Computed values

Within GW (G0W0@PBE), rhombohedral Al2TeSe [R3m] is found to have a calculated lowest direct bandgap of 2.216 eV. Within PET-OMat-S (machine-learned potential), monoclinic Hf5ZrN6 [P2/m] is found to have a formation energy per atom of -1.81 eV per atom. Within DFT (PBE), rutile molybdenum(IV) oxide [P42/mnm] ([110] axis strained uniaxially by -2%) is found to have a net magnetic moment μ of 0.66 μ_B/atom. Within DFT (LDA), Mo2S3Se [P3m1] is found to have a calculated bandgap of 0.65 eV. When Mo2S3Se (alloy, P63/mmc) is measured, the optical gap is 1.79 eV (1 layer, photoluminescence). Within DFT (PBEsol), orthorhombic CSiO4 [Imm2] is found to have an electron effective mass of 0.69 m₀. Within SevenNet-0 (machine-learned potential), Mg2SnGeO6 [R3] is found to have a polycrystalline shear modulus in the Voigt-Reuss-Hill approximation of 71.62 GPa, a modulus of elasticity (Hill average) of 185.2 GPa, an elastic tensor component C11 of 285.5 GPa, an elastic tensor component C12 of 125.2 GPa, an elastic tensor component C13 of 80.73 GPa and an elastic tensor component C33 of 220.2 GPa. Within DFT (PBE), wurtzite aluminium nitride (under biaxial strain of -1.6% in the (10-10) plane) (remark: without LO-TO splitting) is found to have a top zone-centre optical mode of 727 cm⁻¹. Experimentally, AlN (F-43m) has a highest zone-centre phonon of 646 cm⁻¹ (film, infrared spectroscopic ellipsometry). tetragonal IrCoAl2 [P4/mmm] ([110] axis strained uniaxially by +2%) was studied in DFT (PBEsol), where its a-axis lattice constant equals 2.946 Å, its c lattice constant equals 5.759 Å, its density equals 10.14 g/cc, its mean distance to the closest neighbouring atom equals 2.489 Å, its distance from cobalt to the closest atom in its first coordination shell equals 2.464 Å and its longest Co bond length in the first coordination shell equals 2.505 Å.